| Crystal | Space group | Case | Method | Remark | Result | lab value |
|---|---|---|---|---|---|---|
| HfS5SeSn2 | - | atomically thin sheet, +1.5% biaxial strain in its plane | HSE06@PBE | - | calculated smallest direct gap 2.041 eV | - |
| Ta2NbAl9 | C2/m | - | GGA-PBE | - | density of states within about 0.4 eV of the Fermi level 0.175 states/eV per atom | - |
| tetragonal BaNiHfO4 (barium nickel hafnium oxide) | I4mm, tetragonal | - | DFT-LDA | doubtful | density of states within about 0.2 eV of the Fermi level 0.261 states/eV per atom | - |
| WS2 | P63/mmc | +1.5% biaxial strain in the (0001) plane | GW (G0W0@LDA) | - | calculated band gap 1.3 eV | unstrained WS2 (P63/mmc): band gap 1.35 eV (indirect, bulk) |
| ZrTiO4 | C2/m | +2.4% uniaxial strain along [010] | GGA-PBEsol | - | lattice constant a 12.59 Å; lattice constant b 3.960 Å; lattice constant c 6.742 Å; density 4.189 g/cm³; mean distance to the nearest neighbour 1.913 Å; shortest distance from O to its first shell of neighbours 1.758 Å | unstrained ZrTiO4 (orthorhombic, Pbcn): density 5.15 g/cm³ (theoretical density from unit cell) |
| Ca3NAs | Pnma | +0.5% biaxial strain in the (010) plane | GGA-PBEsol | - | lattice constant a 6.679 Å; lattice constant b 9.418 Å; lattice constant c 6.679 Å; density 3.307 g/cm³; mean distance to the nearest neighbour 2.512 Å; shortest distance from Ca to its first shell of neighbours 2.369 Å | Ca3NAs (Pnma): a = 6.72, b = 9.534, c = 6.725 Å (diffraction, on the paper's own axes) |
| NaLi7O4 | P-43m | +3% shear strain between [110] and [001] | GGA-PBE | - | mean distance to the nearest neighbour 2.019 Å; shortest distance from Na to its first shell of neighbours 2.162 Å; longest distance from Na to its first shell of neighbours 2.394 Å | - |
| InGa2Sb3 | Imm2 | -1% biaxial strain in the (001) plane | PET-MAD-S 1.6 (machine-learned potential) | - | volume 31 Å³ per atom | - |